- orthorhombic LaGaO3 (Pnma), +1.5% biaxial strain in the (001) plane: r2SCAN+D4 volume per atom 11.9 Å³ per atom [experiment: unstrained LaGaO3 (Pnma): volume 11.74 Å³/atom (diffraction)]
- rhombohedral barium hexafluorostannate (R$\bar{3}$m): SevenNet-0 (machine-learned potential) volume per atom 15.9 Å³ per atom
- orthorhombic Cu$_3$AsSe$_2$S$_2$ (Cmm2): HSE12 volume per atom 19.9 Å³ per atom
- tetragonal ZrAg$_2$In$_4$ (P4/mmm): optB88-vdW volume per atom 22.5 Å³ per atom
- orthorhombic CaYC$_4$ (Cmmm): r2SCAN volume per atom 14.6 Å³ per atom
- orthorhombic PbCd$_3$SSe$_3$ (Pmm2): r2SCAN volume per atom 30.3 Å³ per atom
- SnSi3 (Cmcm): PBEsol volume per atom 23.3 Å³ per atom
- TaPd5 (Cmmm), +2.4% biaxial strain in the (010) plane: GAM volume per atom 16.2 Å³ per atom
- orthorhombic Ag$_2$HgSiS$_2$Te$_2$ (Fmm2): r2SCAN volume per atom 27.3 Å³ per atom
- tetragonal Ba$_4$Zn$_3$AgGe$_4$ (I$\bar{4}$2m): optB88-vdW volume per atom 26.8 Å³ per atom
- tetragonal ordered Cs$_3$Au$_2$Br$_{0.5}$Cl$_{0.5}$ (I4/mmm): r2SCAN+D3(BJ) volume per atom 37.5 Å³ per atom
- monoclinic RbAsS2 (#9), -1% biaxial strain in the (010) plane: r2SCAN volume per atom 31.8 Å³ per atom